Computed values

When TcSiB (space group Pnma) is calculated with DFT (r2SCAN), the mean atomic volume is 11.1 Å^3/atom. We ran DFT (r2SCAN) on zircon LuVO4 and found that its mean atomic volume is 12.8 Å^3/atom. In experiments on it, the volume is 12.80 Å³/atom (298 K, diffraction). We ran r2SCAN+rVV10 on SBr2 (space group Fdd2) and found that its mean atomic volume is 31.5 Å^3/atom. We ran r2SCAN+rVV10 on BaPtF6 (space group R-3) and found that its mean atomic volume is 13.8 Å^3/atom. We ran DFT (r2SCAN) on GaGe3O6 (space group Pmn21) and found that its mean atomic volume is 11.3 Å^3/atom. We ran DFT (r2SCAN) on Ce2FeReN6 (space group P21/c) and found that its mean atomic volume is 11.3 Å^3/atom. When Rb2PbMgBr6 (space group C2/m) is calculated with r2SCAN+rVV10, the mean atomic volume is 32.3 Å^3/atom. We ran DFT (PBE) on Sr3SiO (space group Pnma) and found that its mean atomic volume is 26.1 Å^3/atom. When Sr3SiO (Pnma) is measured, the volume is 25.54 Å³/atom (diffraction). When BeSbF5 (space group Pna21) is calculated with r2SCAN+rVV10, the mean atomic volume is 13.1 Å^3/atom. We ran DFT (r2SCAN) on NiCu2ZnSb2 (space group R3m) and found that its mean atomic volume is 17.1 Å^3/atom. We ran r2SCAN+D4 on Cl2·H2O (space group P21) and found that its mean atomic volume is 16.5 Å^3/atom. When TiO2(B) (space group C2/m) is calculated with r2SCAN+U, the mean atomic volume is 11.9 Å^3/atom. In experiments on TiO2 (P42/mnm), the volume is 10.41 Å³/atom (diffraction). When Ce2Fe15Ga2 (space group R-3m) is calculated with DFT (PBE), the mean atomic volume is 13.6 Å^3/atom. When Li2VHO2 (space group P-3m1) is calculated with DFT (r2SCAN), the mean atomic volume is 8.6 Å^3/atom. We ran DFT (PBE) on AgAuF6 (space group P42/mcm) and found that its mean atomic volume is 14.4 Å^3/atom. We ran r2SCAN+rVV10 on Cs2PtBr6 (space group P-3m1) and found that its mean atomic volume is 33.1 Å^3/atom.